We ran r²SCAN on Ca3Hg4Te (calcium mercury telluride) (R-3m) and found that its signed spin polarisation of the current (majority +, minority −) is 0.0 %, its minimum plasma frequency over all directions is 0.52 eV, its highest Drude plasma frequency along any direction is 3.89 eV, its ρλ figure of merit is 34.9 10⁻¹⁶ Ω m², its ρ_0λ along the optimal transport axis is 23.8 10⁻¹⁶ Ω m² and its product of bulk resistivity and mean free path along the least favourable axis is 543.5 10⁻¹⁶ Ω m². We ran r²SCAN on RuZnH2 (ruthenium zinc hydride) (R-3m) and found that its E_form is 0.12 eV atom⁻¹. When Th3O4Br4 (C2/m) is calculated with r²SCAN, the E_form is -3.17 eV atom⁻¹. We ran HSE on CdBeTe2 (cadmium beryllium telluride) (I-42d) and found that its calculated lowest direct bandgap is 2.71 eV. When RbTlI2 (rubidium thallium iodide) (P4/mmm) is calculated with r2SCAN+rVV10, the calculated lowest direct bandgap is 2.61 eV. We ran r2SCAN+rVV10 on Li2PdAt6 (P-31m) and found that its volumetric mass density is 7.32 g/cm3 and its decomposition energy (negative if stable) is 40 meV/atom. When the Os-Rh-Ir compound Os6RhIr (P-6m2) is calculated with r²SCAN, the volumetric mass density is 21.34 g/cm3, the decomposition energy (negative if stable) is 18 meV/atom, the cohesion energy is 7.65 eV atom⁻¹ and the electronic density of states at the Fermi level N(E_F) is 0.65 per eV per atom. We ran r2SCAN+rVV10 on cubic potassium hexachlorotellurate and found that its calculated energy band gap is 2.59 eV. We ran r2SCAN+rVV10 on lead diiodide (C2/m) (remark: without LO-TO splitting) and found that its highest phonon wavenumber at q = 0 (without LO–TO splitting) is 116 cm-1. In experiments on PbI2 (layered hexagonal, P-3m1), the highest zone-centre phonon is 94.1 cm⁻¹ (film, 300 K, Raman). When ScGaO3 (scandium gallium oxide) (R3c) (temperature: 300) is calculated with GGA-PBEsol, the κ_L in the highest-conductivity direction (BTE, PBEsol, 300 K) is 9.41 W/mK, the lowest directional κ_L at 300 K from the PBEsol phonon Boltzmann transport equation is 9.19 W/mK, the ratio of highest to lowest directional lattice thermal conductivity at 300 K from the Boltzmann transport equation with PBEsol is 1.02, the κ_l,avg (300 K, isotopically pure, BTE, PBEsol) is 9.29 W/mK, the PBEsol average phonon linewidth normalized by frequency at 300 K is 2.3 % and the κ_C/(κ_P + κ_C) at T = 300 K (PBEsol phonon BTE) is 6 %. We ran HSE on lithium rhodanide (Pmn21) and found that its calculated lowest direct bandgap is 4.65 eV. When ZrBi (Pm-3m) is calculated with r2SCAN+rVV10, the width of the photon-energy interval showing hyperbolic behaviour is 0.00 eV, the C* is 4, the L* is 78, the CIELAB a* is 4, the color coordinate b* is 0.00 and the smallest eigenvalue of the plasma frequency tensor is 5.44 eV. We ran r²SCAN on magnesium orthotellurate (R-3) and found that its ε_elec from r2SCAN is 3.12. When Cs2AgYCl6 (cesium silver yttrium chloride) (Fm-3m) is calculated with vdW-DF-cx, the calculated energy band gap is 3.81 eV. We ran r²SCAN on the Ti-Sn compound TiSn (P6/mmm) and found that its calculated energy band gap is 0.00 eV. When the Mg-Pd-Zn compound MgPdZn (P4/nmm) is calculated with GGA-PBEsol, the E_form is -0.44 eV atom⁻¹.